Task: estimate the HSE06 hybrid DFT result for Gd<sub>5</sub>Sc<sub>3</sub>O<sub>12</sub> (I2<sub>1</sub>2<sub>1</sub>2<sub>1</sub>).
Answer: calculated bandgap energy 5.03 eV

Q: What does r2SCAN+U+rVV10 give for CuCl<sub>3</sub> (P-1)?
A: The calculated bandgap energy is 0.14 eV.

Task: estimate the r2SCAN meta-GGA result for Cs3GaOS2 (P2_1/c, No. 14).
Answer: calculated bandgap energy 3.17 eV

Q: What does r2SCAN meta-GGA give for LiC<sub>6</sub> (R-3m)?
A: The calculated bandgap energy is 0.00 eV.
When LiC6 (P6/mmm) is measured, the band gap is 0 eV (a metal, no gap).

Q: What does GW (G0W0@r2SCAN) give for LiSiB<sub>6</sub> (Cmce) (start: r²SCAN)?
A: The calculated bandgap energy is 2.55 eV.

Q: What does r2SCAN+rVV10 give for Li<sub>2</sub>SrCa<sub>2</sub>Ge<sub>2</sub>Te<sub>4</sub>Se<sub>2</sub> (R-3m)?
A: The calculated bandgap energy is 1.68 eV.

Task: estimate the HSE06 hybrid DFT result for BeSiS<sub>3</sub> (I-42d).
Answer: calculated bandgap energy 3.66 eV

Q: What does r2SCANh give for CsRb<sub>2</sub>Hf<sub>3</sub>Ge<sub>3</sub>TaO<sub>16</sub> (Cmc2<sub>1</sub>)?
A: The calculated bandgap energy is 5.35 eV.

Task: estimate the an optimally tuned hybrid with spin-orbit coupling result for HgGeSe3 (C2221).
Answer: calculated bandgap energy 1.87 eV

Task: estimate the r2SCAN meta-GGA result for SrThOs<sub>2</sub>Ir<sub>2</sub>Si<sub>4</sub> (P-4m2).
Answer: calculated bandgap energy 0.00 eV

Q: What does DD-r2SCANH with spin-orbit coupling give for Ba<sub>6</sub>ZrO<sub>8</sub> (Fm-3m)?
A: The calculated bandgap energy is 4.95 eV.

Task: estimate the r2SCAN meta-GGA result for FePtSb<sub>2</sub>Te<sub>2</sub> (P2<sub>1</sub>).
Answer: calculated bandgap energy 0.46 eV

Task: estimate the HSE06 hybrid DFT result for K<sub>6</sub>NaCaSc(CN<sub>2</sub>)<sub>6</sub> (P2/m).
Answer: calculated bandgap energy 4.53 eV

Task: estimate the r2SCAN meta-GGA result for NiBe<sub>3</sub> (P3m1).
Answer: calculated bandgap energy 0.00 eV

Task: estimate the revTPSS result for Sc<sub>4</sub>ZrAu<sub>5</sub> (C2/m).
Answer: calculated bandgap energy 0.00 eV

Task: estimate the r2SCANh result for Zn<sub>10</sub>Ge<sub>4</sub>Si<sub>5</sub>P<sub>16</sub>Te<sub>4</sub> (I-4).
Answer: calculated bandgap energy 1.82 eV

Task: estimate the HSE06 hybrid DFT result for α-Zr<sub>2</sub>N<sub>2</sub>S.
Answer: calculated bandgap energy 1.41 eV
Experimentally, Zr2N2S (P63/mmc) has an optical gap of 2.9 eV (film, nanostructure, 99 nm, ellipsometry).

Q: What does HSE06 hybrid DFT give for La<sub>2</sub>O<sub>2</sub>Te (P-3m1)?
A: The calculated bandgap energy is 2.05 eV.

Task: estimate the r2SCAN meta-GGA result for PdZnAs (F-43m).
Answer: calculated bandgap energy 0.00 eV

Q: What does r2SCANh give for K<sub>2</sub>CdGeSe<sub>2</sub>S<sub>2</sub> (Fmm2)?
A: The calculated bandgap energy is 3.13 eV.

Task: estimate the HSE06 hybrid DFT result for Cd<sub>17</sub>Ge<sub>2</sub>Te<sub>17</sub> (Pmm2).
Answer: calculated bandgap energy 0.95 eV

Task: estimate the DFT (PBEsol) result for Ti<sub>2</sub>NbN<sub>4</sub> (Cmmm).
Answer: calculated bandgap energy 0.00 eV

Task: estimate the DFT (PBEsol) result for Hf3TlC2 (P63/mmc).
Answer: calculated bandgap energy 0.00 eV

Q: What does HSE06 hybrid DFT give for MgWMoN4 (R3m)?
A: The calculated bandgap energy is 1.56 eV.